DFT results

- Al2GeSiO7 (space group Cm), (010) surface, 3.9 Å film: rigid-ion Morse (force field) surface energy 2.70 J/m^2
- zinc-blende CdSe (space group No. 216): GGA-PBE bulk modulus 45 GPa; vs expt.: CdSe (P63mc): bulk modulus 53 GPa
- BaMgGe, slab cut parallel to the (100) plane, t ≈ 12 Å, outermost Mg atoms replaced with Ag: GGA-PBE WF 2.84 eV
- HfBr4 (space group No. 13): HSE calculated bandgap 3.91 eV
- Ba2ZrSnO6 (space group No. 123): GGA-PBEsol volume per atom 14.4 A^3/atom
- HfZrSe4 (space group R-3m), (11-20) surface, 9.9 Å film: GGA-PBEsol surface energy 0.01 J/m^2
- baddeleyite (ZrO2): r²SCAN (remark: doubtful: it includes the strain energy of another functional's geometry) E_form -3.80 eV per atom; vs expt.: formation enthalpy -1101 kJ/mol (at 298.15 K)
- CsRbSiBrI5 (space group Imm2), (010) surface, 15.9 Å film: GGA-PBEsol mean nearest-neighbour distance 2.865 Å, geometric slab thickness excluding atomic radii 15.54 Å, shortest nearest-neighbor distance 2.408 Å